{"compound": "NbSrNO2", "space_group": "I4cm", "method": "HSE06", "calculated band gap [eV]": 2.77, "expt.": "NbSrNO2 (perovskite, I4/mcm): band gap = 1.8 eV (powder, UV-vis diffuse reflectance spectroscopy)"}
{"compound": "ordered Ge2.5Si2.5C", "space_group": "P3m1", "system": "neutral antisite silicon on the carbon sublattice (Si(C)) (4-fold site), 36-atom supercell, elemental reference states", "method": "r2SCAN", "remark": "doubtful", "formation energy [eV]": -2.12}
{"compound": "Al2Ga4N5P", "space_group": "R3", "system": "neutral antisite phosphorus on the aluminum sublattice (P(Al)) (site 2 of 2), supercell of 24 atoms", "method": "HSE06", "mean outward shift of the defect site's first shell of neighbours [Å]": 0.188, "largest shift of a host atom [Å]": 0.493}
{"compound": "ZnNaRbS2", "space_group": "C2/c", "system": "neutral missing sulfur atom (v(S)), supercell of 30 atoms", "method": "r2SCAN", "mean outward shift of the defect site's first shell of neighbours [Å]": -0.357, "largest shift of a host atom [Å]": 0.529}
{"compound": "InAg4Sc5(110) surface", "space_group": "P4/mmm", "system": "film 4.8 angstroms in thickness", "method": "r2SCAN", "density of states within about 0.2 eV of the Fermi level [states/eV per atom]": 1.077}
{"compound": "AlGa7N6P2", "space_group": "Pm", "system": "neutral antisite aluminum on the gallium sublattice (Al(Ga)) (site 5 of 5), 32-atom supercell, elemental reference states", "method": "r2SCAN", "formation energy [eV]": -1.45}
{"compound": "AlHf2Ge4", "space_group": "P-4m2", "system": "zinc substituting for aluminum (Zn(Al)), dopant: Zn, 25%", "method": "r2SCAN", "density of states within about 0.4 eV of the Fermi level [states/eV per atom]": 0.284}
{"compound": "Y3Fe8Ni", "space_group": "R-3m", "system": "neutral Ni-on-Fe antisite (7-fold site), 36-atom cell", "method": "PBEsol", "mean outward shift of the defect site's first shell of neighbours [Å]": 0.018, "largest shift of a host atom [Å]": 0.041}
{"compound": "Sn4VSe10", "space_group": "C2/m", "system": "free-standing 2D crystal, 2 layers thick", "method": "WC", "remark": "doubtful: the cells may differ in a second way, such as a distortion that only some of them made, so their differences needn't come from the stated change", "net magnetic moment [μB/atom]": 0.03}
{"compound": "FrLi2AgS2", "space_group": "C2/m", "method": "r2SCAN", "remark": "doubtful: the cell and its end members may not have kept one structure", "energy of mixing from FrLi3S2 and FrAg3S2 in the P-3m1 structure [meV/atom]": -14.45}
{"compound": "Mn5Fe", "space_group": "Cmmm", "method": "PBEsol", "remark": "doubtful", "volume [Å³/atom]": 10.6}
{"compound": "In5NAs3Sb", "space_group": "R3m", "method": "PBEsol", "formation energy [eV/atom]": 0.04}
{"compound": "L10 IrV", "system": "iron substituting for iridium (Fe(Ir)), substitution level 1/16", "method": "HSE06", "remark": "doubtful: the cells may differ in a second way, such as a distortion that only some of them made, so their differences needn't come from the stated change", "substitution energy [eV]": 1.91}
{"compound": "ZrIrCuAl", "space_group": "F-43m", "system": "neutral Zr vacancy, 32-atom cell, from the pure elements", "method": "r2SCAN", "formation energy [eV]": 1.04}
{"compound": "AlAuNiHf", "space_group": "P-3m1", "system": "scandium substituting for hafnium (Sc(Hf)), substitution level 1/8", "method": "optB88-vdW", "density of states within about 0.4 eV of the Fermi level [states/eV per atom]": 0.444}
{"compound": "Sr2AsI", "space_group": "R-3m", "system": "(11-20) surface, 18.2 Å film", "method": "EV93", "ionization energy [eV]": 3.21}
{"compound": "ZnCu2GeTeSe3", "space_group": "P1", "method": "PET-MAD-S 1.6 (machine-learned potential)", "transverse speed of sound in a polycrystal [km/s]": 2.140, "elastic Debye temperature [K]": 250.1}
{"compound": "Pt3La2As", "space_group": "Fmmm", "system": "phosphorus substituting for arsenic (P(As)), substitution level 1/6", "method": "r2SCAN", "density of states within about 0.4 eV of the Fermi level [states/eV per atom]": 0.435}
{"compound": "B2InP2As", "space_group": "Pmm2", "method": "PET-OMat-S (machine-learned potential)", "volume [Å³/atom]": 16.5}
{"compound": "InBPSb", "space_group": "P3m1", "method": "HSE03", "calculated band gap [eV]": 0.67}
{"compound": "ordered Ga0.6Al0.4As(100) surface", "space_group": "I-4m2", "system": "film 4.0 angstroms in thickness", "method": "r2SCAN", "ionization energy [eV]": 5.65}
{"compound": "FrRuF6", "space_group": "R-3m", "system": "(11-20) surface, 8.1 Å film", "method": "PBEsol", "surface energy [J/m2]": 0.07}
{"compound": "In2PtHf6", "space_group": "P-62m", "system": "neutral missing hafnium atom (v(Hf)) (14-fold site), 27-atom supercell, elemental reference states", "method": "PBEsol", "formation energy [eV]": 2.81}
{"compound": "Pd3VTi4(110) surface", "space_group": "P4/mmm", "system": "film 10.2 angstroms in thickness", "method": "r2SCAN", "remark": "doubtful", "mean distance to the nearest neighbour [Å]": 2.675, "distance between the film's outermost nuclei [Å]": 8.712, "shortest distance between two atoms [Å]": 2.613}